DFT results

CsCl-type cesium bromide (space group Pm-3m, No. 221), (110) surface plane, d_slab = 9.0 Å
functional: HSE06@PBE
electron affinity χ: 1.06 eV

Si2CGe (space group Pmn21, No. 31), (100) surface plane, d_slab = 12.4 Å
functional: DFT (r2SCAN)
VBM depth below vacuum: 5.16 eV

α-gallium nitride
functional: Tersoff (force field)
cell volume per atom: 11.4 A^3/atom
expt.: volume = 11.52 Å³/atom (diffraction)

GaInS2Te (space group Imm2, No. 44), (010) surface plane, d_slab = 15.0 Å
functional: DFT-PBEsol
VBM depth below vacuum: 5.24 eV